Simulation summary

LuOF (lutetium oxyfluoride) (space group P2_1/c, monoclinic) was studied in r2SCAN, where its volume equals 13.3 Å³/atom.

Within r2SCAN, CrFeSi (chromium iron silicide) (space group Cmmm, orthorhombic) is found to have a volume of 11.0 Å³/atom.

Within r2SCAN+rVV10, Ba5P5I3 (space group C2/m) is found to have a volume of 35.1 Å³/atom. Experimentally, it has a volume of 35.28 Å³/atom (diffraction).

Within r2SCAN, intermetallic La2AuGa3Al4 (space group P-4m2, tetragonal) is found to have a volume of 20.4 Å³/atom.